| Formula | Space group | System | Functional | Remark | Highest-frequency Γ mode without LO–TO splitting [cm-1] | lab value |
|---|---|---|---|---|---|---|
| AuI | No. 216 | - | GGA-PBEsol | without LO-TO splitting | 71 | - |
| Li$_2$CaPbO$_4$ | No. 121 | - | GGA-PBEsol | without LO-TO splitting | 536 | - |
| TaNb2CN2 | P-6m2 | - | GGA-PBEsol | without LO-TO splitting | 675 | - |
| hexagonal TiB$_2$ | - | [1-100] axis strained uniaxially by +1.2% | PET-MAD-S 1.6 (machine-learned potential) | without LO-TO splitting | 805 | - |
| La$_3$ScN | No. 221 | - | r²SCAN | without LO-TO splitting | 226 | - |
| ceria (CeO$_2$) | No. 225 | pressure: 5 GPa | GGA-PBEsol | without LO-TO splitting | 452 | CeO2 (fluorite, Fm-3m) at ambient pressure: highest zone-centre phonon = 465 cm⁻¹ |
| Pb$_2$SnS$_2$Se | No. 139 | +1.5% equibiaxial strain in (001) | GGA-PBEsol | without LO-TO splitting | 177 | - |
| tetragonal BaO$_2$ | No. 139 | -1.2% equibiaxial strain in (001) | vdW-DF2 | without LO-TO splitting | 770 | unstrained BaO2 (I4/mmm): highest zone-centre phonon = 843 cm⁻¹ (powder, Raman) |
| AlB2-type MoB$_2$ | - | pressure: 15 GPa | GGA-PBEsol | without LO-TO splitting | 903 | - |
| AlB2-type YB2 | P6/mmm | +0.75% biaxial strain in the (10-10) plane | GGA-PBEsol | without LO-TO splitting | 631 | - |
| RuTaAl2 | I4/mmm | - | GGA-PBEsol | without LO-TO splitting | 337 | - |
| Ni3Pb2S2 | R-3m | - | GGA-PBEsol | without LO-TO splitting | 387 | - |
| B2PSb | R3m | +1% biaxial strain in the (0001) plane | GGA-PBEsol | without LO-TO splitting | 756 | - |
| ScAg$_2$Ga | No. 225 | - | PET-OMAD-S (machine-learned potential) | without LO-TO splitting | 215 | - |
| Zr$_2$HfCN$_2$ | No. 139 | - | GGA-PBEsol | without LO-TO splitting | 570 | - |
| rock-salt SnAs | No. 225 | - | WC | without LO-TO splitting | 94 | - |
| B$_3$NP$_2$ | No. 44 | - | PET-OMat-S (machine-learned potential) | without LO-TO splitting | 963 | - |
| CaF2-type CoSi$_2$ | - | - | GFN1-xTB (tight binding) | without LO-TO splitting | 336 | - |
| Cu$_2$Sb | No. 129 | - | GGA-PBEsol | without LO-TO splitting | 198 | - |
| gamma-TiAl | - | -1.5% equibiaxial strain in (001) | MEAM (force field) | without LO-TO splitting | 397 | - |
| NaPF$_6$ | No. 225 | +1.5% equibiaxial strain in (001) | GGA-PBEsol | without LO-TO splitting | 811 | - |
| Hf$_2$TaNbC$_4$ | No. 123 | - | MACE-MPA-0 (machine-learned potential) | without LO-TO splitting | 661 | - |
| cubic ReO$_3$ | No. 221 | pressure: 15 GPa | SevenNet-0 (machine-learned potential) | without LO-TO splitting | 707 | - |
| TiMoN | No. 109 | - | r²SCAN | without LO-TO splitting | 614 | - |
| L12 LuPt$_3$ | No. 221 | - | PET-OMAD-S (machine-learned potential) | without LO-TO splitting | 146 | - |
| HfZrCO | No. 123 | - | GGA-PBEsol | without LO-TO splitting | 550 | - |
| NaTiS$_2$ | No. 166 | - | GGA-PBEsol | without LO-TO splitting | 398 | - |
| NiCuAl$_2$ | No. 160 | - | GGA-PBEsol | without LO-TO splitting | 362 | - |
| MgO | - | +1.2% equibiaxial strain in (001) | GGA-PBEsol | without LO-TO splitting | 413 | unstrained MgO (rocksalt, Fm-3m): highest zone-centre phonon = 396.5 cm⁻¹ (single crystal, 295 K, infrared reflectance) |
| ScGaN$_2$ | No. 156 | - | GGA-PBEsol | without LO-TO splitting | 617 | - |
| SnCdSe$_2$ | No. 166 | - | PET-OMAD-S (machine-learned potential) | without LO-TO splitting | 148 | - |
| D022 TiAl$_3$ | - | [001] axis strained uniaxially by -0.8% | EAM (force field) | doubtful: it relaxed to a cell whose proportions differ from the given one's by over 8%; without LO-TO splitting | 390 | - |